DFT results

crystal & space group & system & functional & result & experimental value \\
\hline
HfZrSi4C6 & Cm & - & HSE06 & lattice parameter along the a axis 5.565 angstrom; b-axis lattice constant 9.878 angstrom; c-axis length 5.565 angstrom; mass per unit volume 5.237 g cm⁻³; average distance from each atom to its closest neighbor 1.925 angstrom; angle β between the conventional lattice vectors a and c 109.7 deg & - \\
NbS$_2$ & P6$_3$/mmc & - & r2SCAN+D3(BJ) & lattice parameter along the a axis 3.348 angstrom; c-axis length 23.55 angstrom; mass per unit volume 4.561 g cm⁻³; average distance from each atom to its closest neighbor 2.470 angstrom & NbS2 (phase not stated): density = 4.4 g/cm³ \\
In$_3$Al$_2$P$_3$Sb$_2$ & Imm2 & under uniaxial strain of -1% in the [100] direction & r²SCAN & lattice parameter along the a axis 4.201 angstrom; b-axis lattice constant 4.244 angstrom; c-axis length 30.06 angstrom; mass per unit volume 4.554 g cm⁻³; average distance from each atom to its closest neighbor 2.547 angstrom; d$_{min}$(Al–first shell) 2.427 angstrom & - \\
PtCu$_5$Al$_4$ & P3m1 & - & PBEsol & lattice parameter along the a axis 2.705 angstrom; c-axis length 21.25 angstrom; mass per unit volume 7.658 g cm⁻³; average distance from each atom to its closest neighbor 2.566 angstrom & - \\
wolframite-type NiMoO$_4$ & - & -2% biaxial strain parallel to (001) & HSE06 & lattice parameter along the a axis 4.514 angstrom; b-axis lattice constant 5.573 angstrom; c-axis length 4.931 angstrom; mass per unit volume 5.854 g cm⁻³; average distance from each atom to its closest neighbor 1.846 angstrom; d$_{min}$(Mo–first shell) 1.767 angstrom & - \\
hexagonal SrNiO$_3$ & - & +0.8% biaxial strain parallel to (11$\bar{2}$0) & HSE06 & lattice parameter along the a axis 5.411 angstrom; c-axis length 4.771 angstrom; mass per unit volume 5.367 g cm⁻³; average distance from each atom to its closest neighbor 2.017 angstrom; d$_{min}$(Ni–first shell) 1.850 angstrom; longest Ni–X distance (X = first-shell neighbor) 1.851 angstrom & unstrained SrNiO3 (P63/mmc): a = 5.355, c = 4.86 Å \\
CO$_2$ phase III & - & under uniaxial strain of -2.4% in the [100] direction & HSE06+D3 & lattice parameter along the a axis 5.448 angstrom; b-axis lattice constant 4.993 angstrom; c-axis length 6.607 angstrom; mass per unit volume 1.627 g cm⁻³; average distance from each atom to its closest neighbor 1.162 angstrom; d$_{min}$(C–first shell) 1.162 angstrom & unstrained CO2 (dry ice, Pa-3): density = 1560 kg/m³ \\
HfZrMo$_4$O$_{16}$ & Pm & +0.8% biaxial strain parallel to (001) & r²SCAN & lattice parameter along the a axis 7.374 angstrom; b-axis lattice constant 5.938 angstrom; c-axis length 9.119 angstrom; mass per unit volume 3.783 g cm⁻³; average distance from each atom to its closest neighbor 1.785 angstrom; d$_{min}$(Mo–first shell) 1.695 angstrom & - \\
BaSrAu$_3$ & Amm2 & pressurized to 4 GPa & r²SCAN & lattice parameter along the a axis 4.646 angstrom; b-axis lattice constant 4.028 angstrom; c-axis length 28.77 angstrom; mass per unit volume 10.07 g cm⁻³; average distance from each atom to its closest neighbor 2.963 angstrom; d$_{min}$(Au–first shell) 2.677 angstrom & - \\
Mn$_2$IrCo$_2$PdAl$_2$ & Imma & - & PBEsol & lattice parameter along the a axis 5.962 angstrom; b-axis lattice constant 11.65 angstrom; c-axis length 5.814 angstrom; mass per unit volume 9.544 g cm⁻³; average distance from each atom to its closest neighbor 2.523 angstrom & - \\
WMoSi$_3$C$_5$ & R3m & - & PBEsol & lattice parameter along the a axis 3.086 angstrom; c-axis length 41.02 angstrom; mass per unit volume 6.242 g cm⁻³; average distance from each atom to its closest neighbor 1.916 angstrom & - \\
CaNb$_2$S$_6$ & C2/m & under uniaxial strain of -3% in the [100] direction & HSE06 & lattice parameter along the a axis 11.57 angstrom; b-axis lattice constant 4.638 angstrom; c-axis length 8.834 angstrom; mass per unit volume 3.200 g cm⁻³; average distance from each atom to its closest neighbor 2.351 angstrom; d$_{min}$(Nb–first shell) 2.242 angstrom & - \\